DFT results

Task: estimate the SCAN+rVV10 result for C20H28Br2O4 (P2_1/c) (under 4 GPa) (remark: doubtful).
Answer: mean electron mass 5.39 m_e

Task: estimate the PET-OMat-S (machine-learned potential) result for HoSe (I4/mmm).
Answer: volume 23.5 Å³/atom
Measurements on HoSe (Fm-3m) find a volume of 22.74 Å³/atom (diffraction).

Task: estimate the GGA-PBEsol result for GdPtAl4Ge2 (R-3m).
Answer: net moment 0.87 μB/atom

Q: What does evGW0@PBEsol give for V2MoO8 (Cmm2) (+0.75% uniaxial strain along [100]) (remark: doubtful: differences from other cells or methods may come from unequal k-meshes, smearings or other settings)?
A: The calculated smallest direct gap is 2.890 eV.

Q: What does r2SCAN meta-GGA give for MoPO5 (C2/c) (under 6 GPa)?
A: The largest spin moment on one atom is 0.942 μB.

Task: estimate the GGA-PBEsol result for SnAuSb (P3m1).
Answer: density of states within about 0.2 eV of the Fermi level 0.441 states/eV per atom, mean Fermi velocity 11.13 10⁵ m/s, shear modulus (Hill average) 18.39 GPa, Young's modulus (Hill average) 50.47 GPa, elastic constant C11 83.26 GPa and elastic constant C12 48.72 GPa

Q: What does PET-MAD-S 1.6 (machine-learned potential) give for Pt3Mg5 (Cmmm)?
A: The lowest optical phonon at the zone centre (negative if imaginary) is 54.89 cm⁻¹.

Q: What does rVV10+SOC give for SnVS2Se2 (P-3m1)?
A: The net moment is 0.17 μB/atom.